According to PET-MAD-S 1.6+D3(BJ) (machine-learned potential), the barium strontium fluoride BaSr3F8 [R-3m] has a bulk modulus B of 71 GPa.
According to MACE-MPA-0 (machine-learned potential), VSiC2 [P3m1] has a bulk modulus B of 160 GPa.
According to MACE-MPA-0+D3(BJ) (machine-learned potential), the indium scandium oxide InScO3 [R-3c] has a bulk modulus B of 142 GPa.
According to rigid-ion Morse (force field), the cobalt zinc oxide CoZnO2 [Cm] has a bulk modulus B of 133 GPa.
According to Stillinger-Weber (force field), Cd2Zn2S3Se [P3m1] has a bulk modulus B of 74 GPa.
At the MACE-MPA-0 (machine-learned potential) level, MgSnN2 [R3m] shows a bulk modulus B of 129 GPa.
At the DFT-LDA level, Au [Fm-3m] shows a bulk modulus B of 178 GPa. Measurements on it find a bulk modulus of 173.5 GPa (single crystal, from literature single-crystal elastic constants).
At the GGA-PBE level, the Co-Rh compound Co5Rh [Pmm2] shows a bulk modulus B of 211 GPa.
According to MACE-MPA-0+D3(BJ) (machine-learned potential), the lead magnesium iodide PbMg2I6 [R3m] has a bulk modulus B of 17 GPa.
According to MACE-MPA-0 (machine-learned potential), LiAgTaNbO6 [R3] has a bulk modulus B of 102 GPa.
At the MACE-MPA-0 (machine-learned potential) level, the Ca-Ta-Fe compound CaTaFe4 [F-43m] shows a bulk modulus B of 143 GPa.
At the PET-OMAD-S (machine-learned potential) level, gallium(III) arsenide [P6_3mc] (with the lattice vectors of InAs) shows a bulk modulus B of 20 GPa. In experiments on unstrained GaAs (F-43m), the bulk modulus is 75.3 GPa (293 K).